DFT results

Y5O4F7 (Aem2) was studied in r²SCAN0, where its calculated band gap Eg equals 7.7 eV. Within an optimally tuned hybrid with spin-orbit coupling, delafossite copper gallium oxide is found to have a calculated band gap Eg of 3.0 eV. Experiment gives it a band gap of 2.55 eV (powder, optical absorption). Within hybrid DFT (HSE06), (Se5S3)(Br2)2 (Cm, monoclinic) is found to have a calculated band gap Eg of 2.6 eV. CrMoAs2O6 (P-31c, trigonal) was studied in r²SCAN+rVV10, where its calculated band gap Eg equals 1.2 eV. YAP (yttrium orthoaluminate) was studied in DD-RSH-CAM with spin-orbit coupling, where its calculated band gap Eg equals 8.8 eV. Within hybrid DFT (HSE06), Cs2TcI5 (P4/mmm) is found to have a calculated band gap Eg of 1.3 eV. Within r²SCAN+U, NiTiF6 (R-3, rhombohedral) is found to have a calculated band gap Eg of 4.1 eV. Within hybrid DFT (HSE06), α-Zr2N2S is found to have a calculated band gap Eg of 1.4 eV. When Zr2N2S (P63/mmc) is measured, the optical gap is 2.9 eV (film, nanostructure, 99 nm, ellipsometry). Within DFT (PBE), MgCoGa2 (P21/c) is found to have a calculated band gap Eg of 0.0 eV. Within DFT (r2SCAN), L21 Au2MnAl is found to have a calculated band gap Eg of 0.0 eV. Sn2P2S6 (C2/m) was studied in hybrid DFT (HSE06), where its calculated band gap Eg equals 3.0 eV. Within hybrid DFT (HSE06), NaC2N3 (C2, monoclinic) is found to have a calculated band gap Eg of 3.5 eV. LiYSe2 (P63mc) was studied in DFT (PBE), where its calculated band gap Eg equals 1.8 eV. Within hybrid DFT (HSE06), Sr3Fe2TeO9 (P-3c1, trigonal) is found to have a calculated band gap Eg of 4.1 eV. NiBeB (Pnma, orthorhombic) (spin-unpolarized) was studied in DFT (r2SCAN), where its calculated band gap Eg equals 0.0 eV. tellurium trioxide (TeO3) (Imma, orthorhombic) was studied in hybrid DFT (HSE06), where its calculated band gap Eg equals 2.1 eV. Measurements on TeO3 (VF3-type rhombohedral (phase I, beta-TeO3), R-3c) find a band gap of 3.25 eV (powder).